DFT results

CsTaS3 [P63mc]
functional: r2SCAN+rVV10
calculated energy gap: 0.55 eV

La2W3O12 (lanthanum(III) tungstate) [No. 15]
functional: HSE
calculated energy gap: 5.35 eV

ε1-tricopper germanide [No. 59]
functional: r²SCAN
calculated energy gap: 0.00 eV

Li2TiTeO6 [Pnn2]
functional: HSE
calculated energy gap: 4.33 eV
experimental value: band gap = 3.67 eV

Tl3MnO6 [R-3]
functional: HSE
calculated energy gap: 0.00 eV

spinel CdRh2O4
functional: HSE
calculated energy gap: 2.75 eV

Li2ZnGeO4 (lithium zinc orthogermanate) [No. 7]
functional: TASK
calculated energy gap: 4.97 eV

antiperovskite Cr3GaN [Pm-3m]
functional: GGA-PBEsol
calculated energy gap: 0.00 eV

Sr4TeSe3 [No. 160]
functional: DD-r2SCANH with spin-orbit coupling
calculated energy gap: 3.83 eV

Hf3O3N2 [No. 63]
functional: HSE06+D3
calculated energy gap: 4.61 eV

Nb2Mn3Al [P63/mmc]
functional: r2SCAN+rVV10
calculated energy gap: 0.00 eV

GeSbSe [No. 52]
functional: HSE06+D3
calculated energy gap: 1.46 eV

TlMoO2(PO4) [No. 70]
functional: HSE
calculated energy gap: 3.84 eV

Ge2SiSe6 [No. 15]
functional: r2SCAN+rVV10
calculated energy gap: 1.39 eV

Mg2ZnS3 [No. 36]
functional: DD-r2SCANH with spin-orbit coupling
calculated energy gap: 5.14 eV

Sr2IrGa [No. 160]
functional: rev-vdW-DF2
calculated energy gap: 0.00 eV